Crystal & Space group & Case & Theory & Remark & Result & experiment \\
\hline
CoNi4Si10 & I4/m, tetragonal & - & LAK & - & DOS within ~0.4 eV of E_F 0.180 states/eV per atom & - \\
Sn5ZnP2BiAs & Amm2, orthorhombic & - & r2SCAN+D3(BJ) & - & DOS within ~0.2 eV of E_F 0.399 states/eV per atom & - \\
Pb2SeTe & P3m1, trigonal & - & revPBE & - & computed direct gap E_g,dir 1.332 eV & PbSe0.5Te0.5 (alloy, Fm-3m): band gap = 0.3 eV (300 K, optical gap) \\
AlInSb2 & P-4m2, tetragonal & uniaxial [001] strain of +1.5%, laterally clamped & DFT (LDA) & - & strain energy 1.555 meV/atom; axial stress under uniaxial loading (tensile positive) 1.080 GPa & - \\
InGaSe3 & R-3c, rhombohedral & - & SevenNet-l3i5 (machine-learned potential) & without LO-TO splitting & highest-frequency Γ mode without LO–TO splitting 221 cm-1 & - \\
GeSSe & - & ultrathin sheet & DFT (PBE) & doubtful & electron affinity 5.90 eV & - \\
HfZrNb2O8 & C222, orthorhombic & - & DFT (PBE) & - & volumetric mass density 5.827 g/cc; mean nearest-neighbour (NN) spacing 2.055 Å; lattice parameter a 5.673 Å; cell length b 10.33 Å; unit cell dimension c 5.674 Å; average of the 6 shortest interatomic distances from the Nb site 2.061 Å & - \\
CoCuAl2 & P4/mmm & - & DFT (r2SCAN) & - & DOS within ~0.2 eV of E_F 0.275 states/eV per atom; mean magnitude of the group velocity on the Fermi surface 7.643 10⁵ m/s; spin polarisation near the Fermi level -0.13 %; maximum spin magnetic moment on a single atom 0.776 μB & - \\
Cr2MnF12 & I-42d & - & PBE+U & - & magnetization M 0.47 μB/atom & - \\
CuGe3Te4 & Cmmm, orthorhombic & uniaxial [001] strain of +1.6%, laterally clamped & DFT (LDA) & - & DOS within ~0.2 eV of E_F 0.399 states/eV per atom; strain energy 2.136 meV/atom; axial stress under uniaxial loading (tensile positive) 1.716 GPa & - \\
Th5Sb3 & P63/mcm & at 2 GPa & DFT (PBEsol) & - & DOS within ~0.4 eV of E_F 1.091 states/eV per atom & - \\
KAgPbN2 & P-4m2, tetragonal & - & PET-MAD-S 1.6 (machine-learned potential) & - & atomic volume 21.7 Å3/atom & - \\
TiNbC2 & P4/mmm, tetragonal & - & DFT (PBE) & - & lattice parameter a 3.128 Å; unit cell dimension c 4.398 Å; volumetric mass density 6.359 g/cc; mean nearest-neighbour (NN) spacing 2.199 Å & - \\
RuIr2Ni & P3m1 & - & DFT (PBEsol) & - & minimum optical phonon frequency ω_min at the Γ point (imaginary modes negative) 96.23 cm-1 & - \\
Au3Ag2In2Sn3 & Pm, monoclinic & - & SevenNet-l3i5 (machine-learned potential) & - & atomic volume 23.5 Å3/atom & - \\
Zr2W2C3 & R3m, rhombohedral & +1% biaxial strain parallel to (0001) & DFT (PBEsol) & - & DOS within ~0.2 eV of E_F 0.463 states/eV per atom; strain energy 3.471 meV/atom; direction-averaged in-plane stress σ_ip (positive for tension) 4.313 GPa & - \\
AlSb & F-43m, cubic & - & WC & - & ΔE_f -0.14 eV/atom & formation enthalpy = -50.4 kJ/mol (298 K) \\
CdHgS2 & P-4m2, tetragonal & in the CdHgSe2 lattice & PBE0 & - & computed band-gap energy 1.42 eV & - \\
Sb & P6_3/mmc, hexagonal & - & MACE-MPA-0 (machine-learned potential) & - & atomic volume 27.2 Å3/atom & volume = 25.11 Å³/atom (diffraction) \\
Lu2ScTl9 & P-3m1, trigonal & - & PET-MAD-S 1.6 (machine-learned potential) & - & K_0 51 GPa & - \\
orthorhombic ZnSiN2 & - & under uniaxial strain of +0.75% in the [100] direction & DFT (PBEsol) & without LO-TO splitting & highest-frequency Γ mode without LO–TO splitting 920 cm-1 & - \\
1T-CrSe2 & - & -1.5% biaxial strain parallel to (0001) & rev-vdW-DF2 & - & DOS within ~0.2 eV of E_F 0.584 states/eV per atom; mean magnitude of the group velocity on the Fermi surface 3.573 10⁵ m/s; spin polarisation near the Fermi level 73.94 %; maximum spin magnetic moment on a single atom 2.442 μB; strain energy 3.525 meV/atom; direction-averaged in-plane stress σ_ip (positive for tension) -1.785 GPa & - \\
ScNbCS & R3m, rhombohedral & under uniaxial strain of -1.6% in the [0001] direction & DFT (r2SCAN) & - & lattice parameter a 3.360 Å; unit cell dimension c 17.51 Å; volumetric mass density 5.295 g/cc; mean nearest-neighbour (NN) spacing 2.331 Å; distance from sulfur to the closest atom in its first coordination shell 2.587 Å; first-shell S bond distance (max.) 2.661 Å & - \\
rock-salt InP & Fm-3m & - & DFT (r2SCAN) & doubtful: it includes the strain energy of another functional's geometry & relative energy vs. the sphalerite-type polymorph 275.9 meV/atom & - \\